[PET-OMat-S (machine-learned potential)] InYAl2N4 (Pm) (remark: without LO-TO splitting): maximum zone-center phonon frequency (no LO-TO splitting) = 738 1/cm
[vdW-DF-C09] CoNi2Cu3 (Cm) (remark: doubtful: it includes the strain energy of another functional's geometry): ΔHf = 0.16 eV atom⁻¹
[DFT (PBE)] alpha-MnTe, uniaxially strained by -4.5% along [0001], zero transverse strain: Fermi velocity averaged over the Fermi surface = 2.952 10⁵ m/s, maximum local spin moment = 3.876 μB, energy difference ΔE with respect to the unstrained lattice = 11.55 meV/atom, stress along the uniaxial loading direction (positive for tension) = -3.270 GPa; vs measured: unstrained MnTe (NiAs type, P63/mmc): ordered moment 5 μB (for Mn)
[MACE-MPA-0 (machine-learned potential)] KTiHf2O6 (Fm-3m): lowest q = 0 optical phonon frequency ν_opt (minus sign if imaginary) = -325.9 1/cm
[DFT (PBE)] GaAl3O6 (R3), under uniaxial strain of -3% in the [0001] direction: V/N = 8.9 Å³ per atom
[DFT (PBEsol)] Rb2MoO4 (Fd-3m): bulk modulus B = 39 GPa
[DFT (PBEsol)] Pb3BiSb5Te12, ultrathin sheet: electron affinity χ = 4.36 eV
[PET-MAD-S 1.6+D3(BJ) (machine-learned potential)] CdHgI4 (P-4m2): elastic stiffness constant C44 = 7.00 GPa, polycrystalline Poisson's ratio ν (Hill average) = 0.322
[DFT-LDA] InGa3Al2N6 (P3m1): direction-averaged hole mass mh (harmonic mean) = 0.577 m₀
[DFT (PBE)] Pd2Ni3 (Immm), opposite spins on successive (110) layers (remark: doubtful): average DOS within approximately ±0.4 eV of the Fermi level = 1.860 states/eV per atom
[rev-vdW-DF2] MnPTe3 (C2/m), -3% biaxial strain in (001), no Poisson relaxation: mean nearest-neighbour distance = 2.470 Å, distance from phosphorus to the closest atom in its first coordination shell = 2.181 Å, maximum first-shell P–neighbour separation r_max = 2.181 Å
[vdW-DF-cx] TiSn3S8 (Pm), -0.8% isotropic strain within the (001) plane: calculated band gap = 0.00 eV
[HSE06 hybrid DFT] Sr2TlAsI2 (P-6m2), +2.25% biaxial strain in (0001), no Poisson relaxation: calculated lowest direct band-gap energy E_dir = 1.177 eV
[DFT (PBEsol)] Rh2AgCu3 (Pm): ΔHf = 0.10 eV atom⁻¹
[PET-OMAD-S+D3(BJ) (machine-learned potential)] Sc5AlN6 (C2/m): lowest q = 0 optical phonon frequency ν_opt (minus sign if imaginary) = 187.1 1/cm
[MACE-MPA-0 (machine-learned potential)] Na2MgPbO4 (I-4m2), under 3 GPa pressure: V/N = 12.0 Å³ per atom
[MACE-MPA-0 (machine-learned potential)] Mo7CrN8 (Pmm2): bulk modulus B = 403 GPa
[DFT (PBEsol)] L12 Fe3Ga: V/N = 11.7 Å³ per atom; vs measured: volume 12.67 Å³/atom (diffraction)
[SevenNet-l3i5 (machine-learned potential)] sperrylite (PtAs2): V/N = 18.6 Å³ per atom; vs measured: volume 17.70 Å³/atom (diffraction)
[r2SCAN meta-GGA] Na5Mn7O16 (P2/m): maximum local spin moment = 3.850 μB
[r2SCAN meta-GGA] half-Heusler NbCoSb, +0.8% isotropic strain within the (001) plane: V/N = 17.6 Å³ per atom
[DFT (PBEsol)] cubic perovskite BaRuO3: average DOS within approximately ±0.2 eV of the Fermi level = 0.708 states/eV per atom, spin polarization P close to the Fermi level = 3.64 %, maximum local spin moment = 0.756 μB
[DFT-LDA] In3AlGa2Sb6 (P31m): calculated band gap = 0.00 eV
[Stillinger-Weber (force field)] Cd2ZnS3 (I-4m2), +1% uniaxial strain along [100]: V/N = 23.1 Å³ per atom